DFT results

GGA-PBEsol run on Fe2P2O7 [C2/m] finished: atomic volume = 10.9 Å³ per atom; vs lab value: Fe2P2O7 (P21/c): volume 11.11 Å³/atom (298 K, diffraction)
DD-r2SCANH run on monoclinic Ti3SiO8 [Pm, no. 6], neutral Si self-interstitial, supercell size: 24 atoms (remark: doubtful) finished: calculated maximum gap around the Fermi energy = 2.368 eV
GGA-PBEsol run on Sr2Ir4SnSb3 [P-4m2], neutral Sr vacancy, 30-atom cell, from the pure elements finished: formation enthalpy = 3.60 eV
GGA-PBEsol run on tetragonal CsIF [I4/mmm, no. 139] finished: elastic-constant Debye temperature T_D = 125.9 K
HISS run on Fe5GaAl4 [P4/mmm], (110) surface, 8.1 Å film (remark: doubtful) finished: workfunction = 4.60 eV
MS0 run on orthorhombic Sr2BaNa3AsSb2 [Amm2, no. 38] finished: ΔH_f = -0.91 eV atom⁻¹
r²SCAN run on trigonal Ga2In4AsSb5 [P3m1, no. 156], neutral Sb-on-In antisite (site 1 of 4), supercell size: 36 atoms finished: mean radial shift ⟨Δr⟩ of the defect's first neighbours (negative if inward) = 0.133 Å, largest host-atom relaxation distance = 0.237 Å
r²SCAN run on rhombohedral CuPt3 [R-3m, no. 166] finished: ΔH_f = -0.09 eV atom⁻¹
rev-vdW-DF2 run on monoclinic N2H3I3 [P2_1/m, no. 11], neutral I vacancy (site 2 of 3), supercell size: 32 atoms finished: calculated HOMO-LUMO gap = 0.328 eV
r2SCAN+rVV10 run on plumboselite (Pb3SeO5) [Cmc21], sheet, 1 layer finished: E_vac − E_VBM = 5.74 eV
HSEsol run on triclinic PbLi2I4 [P-1, no. 2] finished: calculated E_g = 2.94 eV
r²SCAN run on CdSnS2 [P63mc] finished: atomic volume = 26.6 Å³ per atom
r²SCAN run on monoclinic ZrSc5P6(010) surface [C2/m, no. 12], 11.1 Å thin film finished: workfunction = 3.90 eV
r2SCAN+rVV10 run on tetragonal HfFe2F8(110) surface [I-42m, no. 121], 3.5 Å thin film (remark: doubtful: the cell isn't fully relaxed) finished: specific surface energy = 0.99 J m-2
GAM run on Sr7Ca3 [P-1], Y substituting for Sr (site 2 of 4), 1 in 21 (remark: doubtful: it includes the strain energy of another functional's geometry) finished: ΔE_sub = 0.73 eV
GGA-PBEsol run on delafossite copper gallium oxide [R-3m, no. 166], substitutional Ru on the Ga site, dopant: Ru, 25% finished: calculated HOMO-LUMO gap = 0.000 eV